DFT results

| compound | method | average volume per atom [Å³ per atom] | observed |
|---|---|---|---|
| alarsite (AlAsO4) | r2SCAN | 13.8 | volume = 13.61 Å³/atom (173 K, diffraction) |